Simulation summary

formula	space group	system	theory	remark	result	expt.
tetragonal Mn2RuGa	P4/mmm, no. 123	-	WC	not the ground state	volume 12.7 Å³ per atom	-
orthorhombic Ba5SrTi4O14	Amm2, no. 38	-	rigid-ion Morse (force field)	-	volume 14.1 Å³ per atom	-
HfAs2	Pnma	-	hybrid DFT (HSE06)	doubtful: it includes the strain energy of another functional's geometry	energy of formation -0.90 eV per atom	-
C4H16Cl4FeN2	P21/c	at 1 GPa	HSE06+D3(BJ)	-	net moment 0.15 μB per atom	-
Nb8Ru	I4/mmm	-0.5% uniaxial strain along [100]	DFT (r2SCAN)	-	volume 17.3 Å³ per atom	-
monoclinic Zr4Se2TeS5	Cm, no. 8	-	GW (G0W0@r²SCAN)	-	calculated band gap 1.12 eV	-
tetragonal FeAu	P4/mmm, no. 123	-	DFT-PBEsol	-	elastic constant C12 125.4 GPa; elastic constant C13 157.7 GPa; elastic constant C33 215.4 GPa; elastic constant C44 87.89 GPa; largest spin moment on one atom 2.890 μB; Poisson's ratio (Hill average) 0.358	FeAu (P4/mmm): ordered moment 2.5 μB (film, for Fe)
WRuCoAl	Pmmm	-	DFT (LDA)	-	energy of formation -0.17 eV per atom	-
cubic CrAlF6	Fm-3m, no. 225	-	hybrid DFT (HSE06)	doubtful: it includes the strain energy of another functional's geometry	energy of formation -3.38 eV per atom	-
monoclinic CaMg3Ge8O20	Pm, no. 6	-	mBJ	-	mean electron mass 0.40 electron masses	-
orthorhombic Zr2MnIr2ZnAl2	Fmm2, no. 42	-	DFT (r2SCAN)	-	energy of formation -0.61 eV per atom	-
monoclinic C4S6	P2_1/c, no. 14	under 6 GPa	r²SCAN+D4	-	volume 15.1 Å³ per atom	-
Hf3ZrIn2C2	P-3m1	P-3m1 order with 17% unlike pairs	BEEF-vdW	doubtful: it includes the strain energy of another functional's geometry	energy relative to the P3m1 order 0.014 meV/atom	-
monoclinic In2Zr2Se3S3	Pm, no. 6	+2% (001) biaxial strain	DFT-PBEsol	-	density of states within about 0.2 eV of the Fermi level 0.603 states/eV per atom; mean in-plane stress, positive in tension 0.930 GPa	-
PuRu3B2	P6/mmm	-	DFT-PBEsol	-	net moment 0.68 μB per atom	-
Au7Zn2	P-31m	-	DFT (LDA)	doubtful: it includes the strain energy of another functional's geometry	energy of formation -0.06 eV per atom	-
orthorhombic Rh2Co3	Fmmm, no. 69	under 10 GPa	DFT-PBEsol	-	density of states within about 0.2 eV of the Fermi level 1.599 states/eV per atom; spin polarisation near the Fermi level -48.17 %; largest spin moment on one atom 1.740 μB	-
TaNbCo3Al3	P4mm	-1% biaxial strain in the (001) plane	hybrid DFT (HSE06)	-	calculated band gap 0.00 eV	-
hexagonal Hf4SnC2As	P-6m2, no. 187	-	SCAN	-	density of states within about 0.2 eV of the Fermi level 0.241 states/eV per atom	-
orthorhombic BaMg6Cu2Au2	Amm2, no. 38	-	PET-OMAD-S (machine-learned potential)	-	volume 20.6 Å³ per atom	-
rhombohedral ZnInPTe	R3m, no. 160	-	DFT (r2SCAN)	-	volume 27.1 Å³ per atom	-
rhombohedral BaCrF6	R-3m, no. 166	AFM stacking of FM (0001) layers	SOGGA	-	net moment 0.00 μB per atom	-
Ga2AlN2P	P3m1	-	DFT (r2SCAN)	-	lattice constant a 3.362 Å; lattice constant c 8.458 Å; density 4.520 g/cm³; mean distance to the nearest neighbour 2.018 Å	-
tetragonal Cu2GaAlS4	I-4, no. 82	+3% uniaxial deformation along [110]	hybrid DFT (HSE06)	-	mean electron mass 0.23 electron masses	-